First-principles data

crystal	symmetry	case	theory	remark	result	observed
Pb$_{2}$SnSe$_{3}$	P$\bar{3}$m1	-	LDA	-	formation energy -0.5 eV/atom	-
CuAu-I ordered InGaAs$_{2}$	-	biaxially strained by -1.5% in the (001) plane	PBE	without LO-TO splitting	highest zone-center phonon frequency 231 cm-1	-
La2Ag4TlCd	P4/mmm	-	r2SCAN	-	volume 24 Å³/atom	-
MgAl$_{4}$	R$\bar{3}$m	-	PBE+D3(BJ)	-	density of states within about 0.2 eV of the Fermi level 0.423 states/eV per atom	-
MgGa$_{2}$GeN$_{4}$	I$\bar{4}$	biaxially strained by +1.5% in the (110) plane	PET-MAD-S 1.6 (machine-learned potential)	-	volume 12 Å³/atom	-
MoO$_{3}$	-	nanosheet, ε$_{biax}$ = -2% in plane	r2SCAN	-	energy relative to the unstrained cell 8.863 meV/atom	-
InGa$_{5}$P$_{3}$As$_{3}$	Cm	biaxially strained by -2.25% in the (001) plane	LDA	-	hole mass (harmonic mean over directions) 0.161 m_e	-
W$_{2}$MoO$_{9}$	Cmmm	-1.5% strain applied along the [010] axis	PBE	doubtful: the gap is so narrow that the bands may be inverted	hole mass (harmonic mean over directions) 1.952 m_e	-
ScNb3Al12	P4mm	-	r2SCAN	-	density of states within about 0.4 eV of the Fermi level 0.305 states/eV per atom	-
ScB$_{5}$N$_{6}$	P3m1	-	LDA	-	calculated band gap 0.0 eV	-
Ti2AlN3	P-3m1	at 8 GPa	PBE	-	volume 9 Å³/atom	-
Ni$_{2}$In	P6$_{3}$/mmc	in the unit cell of Cu$_{2}$In	vdW-DF	-	density of states within about 0.2 eV of the Fermi level 0.798 states/eV per atom; largest spin moment on one atom 0.000 μB	-
Ti$_{7}$C$_{2}$N$_{5}$	C2/m	C2/m atomic arrangement with 43% mixed pairs	SevenNet-0 (machine-learned potential)	-	energy relative to the C2/m order with 52% unlike pairs 8.541 meV/atom	-
ScIn2AlO6	R3	-	PBEsol	-	lattice constant a 5.280 Å; lattice constant c 14.06 Å; density 5.835 g/cm³; mean distance to the nearest neighbour 1.987 Å	-
In3AgSn	Cm	-	PBEsol	-	volume 24 Å³/atom	-
Al2B2N3As	P3m1	-	PBE+D3(BJ)	-	density 3.932 g/cm³; mean distance to the nearest neighbour 1.757 Å; lattice constant a 2.752 Å; lattice constant c 12.40 Å; mean distance from the As site to its first shell of neighbours 2.492 Å	-
AlB$_{3}$N$_{4}$	Imm2	-	PBE+D3(BJ)	-	mean electron effective mass 0.68 m_e	-
AgH$_{4}$SbO$_{4}$	P2/m	-	vdW-DF2	-	hole mass (harmonic mean over directions) 1.572 m_e	-
YTiO$_{3}$	P6$_{3}$/mmc	in the unit cell of YScO$_{3}$	PBE	-	density of states within about 0.2 eV of the Fermi level 0.578 states/eV per atom; spin polarisation near the Fermi level 51.58 %; largest spin moment on one atom 0.206 μB	unstrained YTiO3 (Pnma): ordered moment = 0.77 μB (powder, for Ti, low temperature, neutron diffraction)
Cu$_{4}$TiS$_{4}$	I$\bar{4}$2m	-	r2SCAN	-	calculated band gap 1.6 eV	-
RbKAu6S4	Cm	-	PBE	-	volume 29 Å³/atom	-
WCo$_{7}$	P4/mmm	-	r2SCAN	doubtful: it includes the strain energy of another functional's geometry	formation energy 0.1 eV/atom	-
γ-TiH	P42/mmc	at 10 GPa	PBEsol	-	density of states within about 0.2 eV of the Fermi level 0.538 states/eV per atom; mean Fermi velocity 2.726 10⁵ m/s	-
Fe$_{4}$PtNi$_{5}$	P2/m	under biaxial strain of -4.5% in the (100) plane, other dimensions fixed	EAM (force field)	-	energy relative to the unstrained cell 64.84 meV/atom; mean in-plane stress, positive in tension -23.09 GPa	-
MgAgP	P$\bar{6}$2m	-	PET-OMat-S (machine-learned potential)	-	lowest optical phonon at the zone centre (negative if imaginary) 38.59 cm⁻¹	-
BaAgBi	P6$_{3}$/mmc	at p = 1 GPa	PET-OMat-S (machine-learned potential)	-	lowest optical phonon at the zone centre (negative if imaginary) 11.25 cm⁻¹	-
ScGe$_{2}$SbTe$_{5}$	P3m1	-	rev-vdW-DF2	-	volume 29 Å³/atom	-
MgCd$_{5}$O$_{6}$	P3m1	-	MACE-MPA-0 (machine-learned potential)	-	volume 16 Å³/atom	-
Li3Sb	Fm-3m	on the lattice of Li3Bi	PBE	-	bulk modulus 24 GPa	-
TlGaSeTe	Fmmm	+2% strain applied along the [100] axis	PBE	-	lattice constant a 6.875 Å; lattice constant b 11.79 Å; lattice constant c 12.02 Å; density 6.556 g/cm³; mean distance to the nearest neighbour 2.774 Å; shortest distance from Tl to its first shell of neighbours 3.438 Å	-
h-BN	P63/mmc	-1% uniaxial strain along [11-20]	GFN1-xTB (tight binding)	-	calculated smallest direct gap 3.379 eV	BN (hexagonal (h-BN), P63/mmc): smallest direct gap = 6.4 eV (film, 300 K, photocurrent spectroscopy)
AuMnAs	P4/nmm	-	PET-OMat-S (machine-learned potential)	not the ground state	elastic constant C11 101.9 GPa; elastic constant C12 145.1 GPa; elastic constant C13 58.55 GPa; elastic constant C33 120.1 GPa; elastic constant C44 3.05 GPa	-